DFT results

According to optB86b-vdW, Rb3O (P63/mcm) has a volume of 49.3 Å3/atom.

According to r²SCAN, NdThSbS (R3m) has a volume of 27.9 Å3/atom.

At the r²SCAN level, tetragonal Al1 Fe1 N2 (P-4m2, no. 115) shows a volume of 10.8 Å3/atom.

At the r²SCAN level, monoclinic Be1 K2 Na2 P2 (C2/m, no. 12) shows a volume of 28.4 Å3/atom.

According to r2SCANh, cubic S1 Se3 Zn4 (P-43m, no. 215) has a volume of 21.9 Å3/atom.

At the r2SCAN+rVV10 level, orthorhombic Al1 As3 In3 Li1 Se2 (Imm2, no. 44) shows a volume of 26.0 Å3/atom.

At the r2SCAN+rVV10 level, LiMg4Pd4GeSb3 (R3m) shows a volume of 18.8 Å3/atom.

At the r²SCAN level, orthorhombic potassium dithioferrate (KFeS2) (Pbca, no. 61) shows a volume of 24.7 Å3/atom. Experiment gives KFeS2 (C2/c) a volume of 24.80 Å³/atom (diffraction).